| compound | space group | method | remark | result | measured |
|---|---|---|---|---|---|
| ilmenite-type nickel titanate | - | r2SCAN+U | - | lattice constant a 5.042 Å; lattice constant c 13.797 Å | a = 5.037, c = 13.803 Å (diffraction) |
| Bi2Mo2O9 | P2_1/c | revPBE | - | electronic permittivity 4.85 | - |
| delafossite cuprous chromite | - | MS2 | - | energy of formation -1.65 eV per atom | formation enthalpy -670.8 kJ/mol (delafossite 3R, powder, 298 K, third-law analysis of literature emf data with measured heat capacity) |
| Ti2Ag | I4/mmm | r2SCAN+D4 | - | lattice constant a 2.928 Å; lattice constant c 11.863 Å | a = 2.95 Å (MoSi2 type (C11b)) |
| MnAl2O4 spinel | Fd-3m | r2SCANh | - | spin moment of Mn 3.99 μB | ordered moment 3.91 μB (cubic, for Mn, 4.2 K) |
| monoclinic perovskite bismuth manganite | C2/c | rVV10 | without LO-TO splitting | top optical phonon 506 cm⁻¹ | highest zone-centre phonon 637.4 cm⁻¹ (300 K, Raman scattering) |
| cerium(III) oxide | P-3m1 | rev-vdW-DF2 | - | lattice constant a 3.823 Å; lattice constant c 5.999 Å | a = 3.9, c = 6.05 Å (D5_2 type) |
| titanium beryllide | I4/mmm | r2SCAN meta-GGA | - | bulk modulus 129 GPa | bulk modulus 136 GPa (ceramic, ultrasonic velocity) |